{"compound": "tetragonal GeS2", "space_group": "I-42d", "method": "HSE06+D3(BJ)", "calculated minimum direct band gap [eV]": 3.930}
{"compound": "PbSe", "space_group": "P63mc", "method": "HSE12", "calculated minimum direct band gap [eV]": 0.531, "measured": "PbSe (rocksalt, Fm-3m): smallest direct gap = 0.29 eV (300 K, direct)"}
{"compound": "CaSF", "space_group": "C2/m", "system": "on the lattice of BaSF", "method": "hybrid DFT (HSE06)", "calculated minimum direct band gap [eV]": 2.715}
{"compound": "rutile MgF2", "space_group": "P42/mnm", "method": "HSE06@PBE", "calculated minimum direct band gap [eV]": 9.342, "measured": "band gap = 12.4 eV (reflectance)"}